Calculated properties

TaSiC2 (R3m, rhombohedral) by PET-OMat-S (machine-learned potential) => second-order elastic constant C44 54.26 GPa, VRH Poisson's ratio 0.301, longitudinal wave speed cL in a polycrystal 6.312 km s⁻¹, polycrystalline transverse sound velocity 3.368 km s⁻¹, ΘD (elastic) 483.9 K
NiWO4 (P2/c), (001) surface, 7.3 Å film by PBEsol (remark: not the ground state) => net magnetization 0.33 μB/atom
vanadium diselenide (VSe2) (P-3m1, trigonal), 2D sheet, 3L by PBE+D3(BJ) (remark: not the ground state; doubtful) => net magnetization 0.10 μB/atom
InAlN2 (P3m1, trigonal), neutral Al vacancy defect (v_Al), calculated in a cell of 36 atoms by LDA => net μ_spin per cell 2.955 μB, highest spin magnetic moment among all atomic sites 0.700 μB
SrHg (Pm-3m, cubic) by MACE-MPA-0 (machine-learned potential) => volume per atom 32.8 Å^3/atom [expt.: volume 30.16 Å³/atom (diffraction)]
Sm2O2Te (I4/mmm), (101) surface, 3.8 Å film by PET-OMat-S (machine-learned potential) => surface formation energy 0.70 J/m2
Na3Y3Se5S (Cm) by r²SCAN => ρ 4.204 g/cm^3, ⟨dNN⟩ 2.862 Å, cell parameter a 7.110 Å, unit cell dimension b 12.31 Å, cell parameter along the c axis 7.278 Å, lattice angle β of the conventional cell 109.0 °
WMoS2Se2 (P-6m2), Sc substituting for Mo, 1 in 4 by PBE+D3(BJ) (remark: doubtful: the moment doesn't fit the electron count, so bands are partly filled on this k-mesh) => net μ_spin per cell 0.737 μB, highest spin magnetic moment among all atomic sites 0.134 μB
aluminum monoselenide (AlSe) (C2/m, monoclinic), 2D sheet, 1-layer by r2SCAN+D3(BJ) => computed band gap 1.94 eV
NbSiC2 (P6_3mc, hexagonal), neutral Si antisite on the Nb site (Si_Nb), calculated in a cell of 32 atoms by PBE => DOS within ~0.4 eV of EF 0.379 states/eV per atom
WMoTe4 (P-6m2, hexagonal), Sb substitutional on Te (Sb_Te) (next to 3 W), biaxial ε∥ = +1% on (0001), doping level 1/16 by rev-vdW-DF2 => ΔE_sub 1.14 eV
SrVN2 (P2_1/c, monoclinic), (010) facet, 3.7 Å thick by PBEsol => surface formation energy 1.04 J/m2
Al5P3As2 (Imm2, orthorhombic), (100) facet, 7.9 Å thick by PBE+D3(BJ) (remark: doubtful: it includes the strain energy of another functional's geometry) => surface formation energy 1.10 J/m2
γ-copper(I) chloride, (110) facet, 9.6 Å thick by PBE (remark: doubtful: the cells may differ in a second way, such as a distortion that only some of them made, so their differences needn't come from the stated change) => ionization potential (IP) 5.21 eV
Pb3ZrTi2O9 (Cmm2), Ta substituting for Ti, 1 in 4 by r²SCAN => ΔE_sub 1.34 eV
TiMo2 (Fmmm, orthorhombic), (001) facet, 6.6 Å thick by PBE => DOS within ~0.2 eV of EF 1.166 states/eV per atom
Bi2SSeTe (R3m), sheet, 1 layer by PBE+D3(BJ) => ⟨dNN⟩ 2.938 Å, out-of-plane distance between the outermost atoms 6.963 Å, cell parameter a 4.145 Å
HfSe (P-6m2, hexagonal), (11-20) facet, 7.0 Å thick by r²SCAN => electron affinity 3.43 eV
Zn5S3Se2 (R3m, rhombohedral), (11-20) facet, 7.6 Å thick by optB86b-vdW+U (remark: doubtful: it includes the strain energy of another functional's geometry) => surface formation energy 0.58 J/m2
InGaScAlO6 (Cm, monoclinic) by SevenNet-0 (machine-learned potential) => ΔEf -2.52 eV atom⁻¹
BaCu3Ga4 (P4/mmm) by PBE => cell parameter a 4.340 Å, cell parameter along the c axis 8.277 Å
Zr3Ga2 (P4/mbm), (100) surface, 14.5 Å film by PBE => DOS within ~0.2 eV of EF 1.172 states/eV per atom
InAlPSb (R3m, rhombohedral), Be substitutional on Al (Be_Al), doped with 14.3% beryllium by r²SCAN => cell parameter a 4.227 Å, cell parameter along the c axis 20.87 Å, average of the 4 shortest interatomic distances from the doping site 2.387 Å, per-atom volume change ΔV/V0 -2.083 %
Ga3P2As (I-4m2, tetragonal), (100) facet, 5.8 Å thick by PBEsol => surface formation energy 0.86 J/m2